Calculated properties

| compound | symmetry | case | experiment | theory | remark | result |
|---|---|---|---|---|---|---|
| ordered In₀.₈Ga₀.₂As | I4̄m2 | (100) face, 8.5-Å-thick slab | - | MACE-MPA-0 (machine-learned potential) | - | γ_surf 0.46 J/m2 |
| YMn2Ge2 | I4/mmm | - | ordered moment = 2.23 μB (for Mn, 2 K, neutron powder diffraction) | rSCAN | - | density of states N(E) averaged over approximately E_F ± 0.4 eV 0.513 states/eV per atom; spin polarization around the Fermi energy -42.03 %; maximum site-projected spin moment 3.734 μB |
| Mg₈YAg₄ | C2/m | neutral Ag vacancy (V_Ag), 26-atom host supercell, chemical potentials taken from the elemental phases | - | SevenNet-0 (machine-learned potential) | - | formation energy 1.04 eV |
| TiIrZnGa | F-43m | Cd substituting for Ga, 1 in 8 | - | r2SCAN+D3(BJ)-ATM | - | energy of substitution 1.13 eV |
| Ti₃WMo₂B₄ | Amm2 | neutral N at an interstitial site (Nᵢ), simulation box of 30 atoms | - | r2SCAN+SOC | - | density of states N(E) averaged over approximately E_F ± 0.4 eV 0.304 states/eV per atom |
| V₄Fe₅Al | P4/mmm | (101) face, 11.1-Å-thick slab | - | PBEsol | doubtful | maximum site-projected spin moment 1.633 μB |
| Cs2InBr5 | P4/mmm | - | - | PBEsol | - | bulk modulus 11 GPa |
| MgHf₂C | R3̄m | (112̄0) face, 4.9-Å-thick slab | - | HSE06 | - | density of states N(E) averaged over approximately E_F ± 0.2 eV 0.822 states/eV per atom |
| Au₂Cu₂Sn₃Bi | P3m1 | - | - | BEEF-vdW | - | density of states N(E) averaged over approximately E_F ± 0.2 eV 0.412 states/eV per atom |
| HfZr₂Co₃ | P3̄m1 | - | - | r²SCAN | - | spin polarization around the Fermi energy 58.97 % |
| CoTi₂Se₄ | - | thin (110)-oriented layer, roughly 10 Å in thickness, outermost Se sites occupied by S | - | PBEsol | - | electron work function 4.80 eV |
| BaSiTe₃ | P1̄ | (001) face, 7.9-Å-thick slab | - | HSE06 | - | calculated bandgap energy 1.96 eV |